First-principles data

Experiment gives LaAlO3 (R-3c) a volume of 10.85 Å³/atom (diffraction). When rhombohedral LaAlO3 is calculated with r2SCAN+rVV10, the V/N is 10.8 Å³/atom. When Lu5Pt2Sn [I4/mcm, No. 140] is calculated with r2SCAN meta-GGA, the formation energy per atom is -0.99 eV/atom. We ran HSE06 hybrid DFT on RbSnBr2Cl [Pnma, No. 62] and found that its computed minimum direct band gap is 3.66 eV. When GaN: GaN with 3 N removed, in charge state +2, structure 1e9ecb is calculated with our DFT code (PBEsol), the energy difference ΔE with respect to the starting configuration is -0.11 eV. We ran r2SCAN meta-GGA on LaPdGe [P4/nmm, No. 129] and found that its density ρ is 7.67 g/cm³, its cohesive energy (E_coh) is 4.83 eV/atom and its D(EF) is 0.961 per eV per atom. We ran r2SCAN+rVV10 on the YRhZn (102) surface [Pnma, No. 62] and found that its work function is 3.54 eV. When ScTa3N6 [C2/m, No. 12] is calculated with r2SCAN meta-GGA, the V/N is 12.5 Å³/atom. When WSe2 (dopant: As, doping density: 10^20.25/cm³, growth: 600 °C at anion share 0) is calculated with VASP (PBEsol with hybrid band edges), the log10 of the p-type carrier density in 1/cm³ is 19.17, the thermal ionisation energy of the acceptor is 0.189 eV and the supersaturation (μ − μ_sat) is 0.571 eV.